Computed values

Rh₄ZnGe₂ (space group P4/mmm, no. 123)
functional: PET-OMat-S (machine-learned potential)
heat of formation: -0.47 eV atom⁻¹

KHg₂BSe₂S₂ (space group Pmn2₁, no. 31)
functional: GGA-PBEsol
G_VRH: 11.51 GPa
aggregate Young's modulus Y (VRH): 31.55 GPa
Voigt-Reuss-Hill Poisson ratio ν_VRH: 0.370
isotropic aggregate VP: 3.051 km s⁻¹
polycrystalline shear wave velocity: 1.386 km s⁻¹
Debye temperature ΘD from the average sound velocity: 162.8 K

HfTi₂Zn₃ (space group P4/mmm, no. 123)
functional: PET-OMat-S (machine-learned potential)
lowest ω_opt(Γ) (< 0 if imaginary): 96.66 cm-1

InAl₃Ga₃P₄Sb₃ (space group Cm, no. 8), biaxially strained by +3% in the (001) plane, cell otherwise fixed
functional: HSE06
nearest-neighbor distance averaged over all atoms: 2.487 angstrom
shortest Ga nearest-neighbour distance: 2.426 angstrom
maximum first-shell Ga–neighbour separation r_max: 2.729 angstrom

MgPtZn (space group Pm, no. 6)
functional: PET-MAD-S 1.6 (machine-learned potential)
G_VRH: 39.93 GPa
aggregate Young's modulus Y (VRH): 106.4 GPa
Voigt-Reuss-Hill Poisson ratio ν_VRH: 0.332
isotropic aggregate VP: 3.928 km s⁻¹
polycrystalline shear wave velocity: 1.969 km s⁻¹
Debye temperature ΘD from the average sound velocity: 264.8 K

NaIn₂GaI₄ (space group P2/m, no. 10)
functional: HSE06
calculated band gap: 1.87 eV

MgRh₅ (space group P-62m, no. 189)
functional: HSE03
calculated band gap: 0.00 eV

Al2S3 (space group C2/m), on the lattice of Ga2S3
functional: HSE06+D3(BJ)
remark: without LO-TO splitting
highest phonon wavenumber at q = 0 (without LO–TO splitting): 556 cm-1

BaCuSn₃ (space group I4mm, no. 107), biaxially strained by +1% in the (100) plane, cell otherwise fixed
functional: r²SCAN
nearest-neighbor distance averaged over all atoms: 2.884 angstrom
shortest Ba nearest-neighbour distance: 3.654 angstrom
maximum first-shell Ba–neighbour separation r_max: 3.903 angstrom

Pd₂AuZn₃ (space group P4/mmm, no. 123), +1% isotropic strain within the (001) plane
functional: r²SCAN
lowest ω_opt(Γ) (< 0 if imaginary): 59.59 cm-1

MgAs₂O₆ (space group P-31m, no. 162), -1.6% [11-20] uniaxial strain
functional: HSE06
remark: without LO-TO splitting
highest phonon wavenumber at q = 0 (without LO–TO splitting): 780 cm-1

Mg₂Y₃Sc (space group P4/mmm, no. 123), -1.5% [100] uniaxial strain
functional: PET-OMAD-S (machine-learned potential)
atomic volume: 26.8 A^3/atom

V2Fe (space group P-3m1), at 7.5 GPa
functional: r²SCAN
density of states within about 0.2 eV of the Fermi energy: 0.437 states/eV per atom

Pt₇Au (space group Fm-3m, no. 225)
functional: LAK
remark: doubtful
density of states within about 0.2 eV of the Fermi energy: 1.468 states/eV per atom

OsTeSe (space group Pmn2₁, no. 31)
functional: PET-OMat-S (machine-learned potential)
remark: without LO-TO splitting
highest phonon wavenumber at q = 0 (without LO–TO splitting): 252 cm-1

BaCaTe2 (space group R3m)
functional: HSE06
calculated band gap: 2.32 eV

NaBaScWO6 (space group F-43m)
functional: HSE06
heat of formation: -2.80 eV atom⁻¹

ZnAl₂O₄ spinel, -1.5% isotropic strain within the (001) plane
functional: HSE06+BSE
n(589 nm) with excitonic effects: 1.828
measured: unstrained ZnAl2O4 (Fd-3m): refractive index 1.78 (single crystal, at 589 nm, 298 K)

Co2C (space group Pnnm), -2.25% biaxial strain in the (001) plane, other dimensions held
functional: GGA-PBEsol
density of states within about 0.2 eV of the Fermi energy: 0.844 states/eV per atom
E_strained − E_unstrained: 19.33 meV/atom
⟨σ∥⟩ (tension positive): -16.78 GPa

Hf₂VAu (space group P4/mmm, no. 123), in the unit cell of Ti₂VAu
functional: r²SCAN
nearest-neighbor distance averaged over all atoms: 2.710 angstrom
average distance from the Hf site to its 14 nearest neighbors: 2.921 angstrom

ZrTiSe5S (space group Pm)
functional: HSE06+D3(BJ)
atomic volume: 20.8 A^3/atom

VFe₃ (space group Pm-3m, no. 221), under uniaxial strain of +1% in the [111] direction, other dimensions fixed
functional: PBEsol+DMFT
maximum long-time d-shell magnetic moment in the paramagnetic phase: 0.996 Bohr magnetons
largest instantaneous d-shell moment m_inst: 2.057 Bohr magnetons
QP mass enhancement: 2.416

HfWC (space group P31m, no. 157)
functional: r²SCAN+SOC
heat of formation: -0.47 eV atom⁻¹

FeRuRhGe (space group F-43m, no. 216)
functional: MS-PBEl
heat of formation: -0.35 eV atom⁻¹

NaBiF4 (space group P4/mmm)
functional: r²SCAN
heat of formation: -2.77 eV atom⁻¹

ZnPS₃ (space group C2/m, no. 12)
functional: LDA
calculated smallest direct gap: 2.225 eV

Ag₂HgSiS₄ (space group I-42m, no. 121)
functional: r²SCAN+D4
calculated band gap: 0.80 eV

Mn₂CoAl (space group F-43m, no. 216), under uniaxial strain of +1% in the [001] direction, other dimensions fixed
functional: HLE17
magnetic moment per atom: 2.07 Bohr magnetons per atom
measured: unstrained Mn2CoAl (inverse Heusler, F-43m): saturation moment per atom 0.5 μB

WAs (space group P4/nmm)
functional: LAK
calculated band gap: 0.00 eV

AlSiCN (space group P3m1, no. 156), 2 GPa
functional: G0W0+BSE
n(589 nm) with excitonic effects: 2.468

wurtzite ZnSe (space group P63mc), -0.5% uniaxial strain along [11-20]
functional: PET-OMat-S (machine-learned potential)
atomic volume: 23.6 A^3/atom
measured: unstrained ZnSe (P63mc): volume 22.39 Å³/atom (diffraction)

B₂NP (space group Pmc2₁, no. 26), +3.6% isotropic strain within the (001) plane
functional: HSE06
calculated smallest direct gap: 1.819 eV